{"formula": "CuSCN", "sg": "P63mc", "xc": "r²SCAN+D4", "net magnetic moment μ [μB per atom]": 0.00}
{"formula": "LuThBi", "sg": "P4/nmm", "xc": "r²SCAN+rVV10", "V/N [A^3/atom]": 29.6}
{"formula": "Ba₄Ni₃O₉", "sg": "C2", "xc": "r²SCAN+U", "remark": "the magnetic order is undecided", "maximum on-site magnetic moment [Bohr magnetons]": 1.68, "magnetisation μ0M [T]": 0.10, "energy advantage of parallel spin alignment over the best alternative arrangement [meV per magnetic atom]": 0.0}
{"formula": "Cu₂NiO₄", "sg": "Imma", "xc": "r2SCAN", "energy relative to competing phases [meV/atom]": 5, "N(EF) [per eV per atom]": 0.20}
{"formula": "GaI₂Br", "sg": "P2₁/c", "xc": "r²SCAN+D4", "E_latt [kJ mol⁻¹]": 101.2}
{"formula": "Cu₂WO₄", "sg": "Fmm2", "xc": "HSE06", "calculated bandgap energy [eV]": 1.46, "experiment": "Cu2WO4 (P1): band gap 1.97 eV (powder, diffuse reflectance)"}
{"formula": "KMn₄As₃", "sg": "P4/mmm", "xc": "r2SCAN", "density [g/cm³]": 4.56, "energy relative to competing phases [meV/atom]": -43, "atomisation energy per atom [eV atom⁻¹]": 3.36}
{"formula": "LuPd₂Zn", "sg": "Fm3̄m", "xc": "PBE", "formation energy per atom [eV atom⁻¹]": -0.74}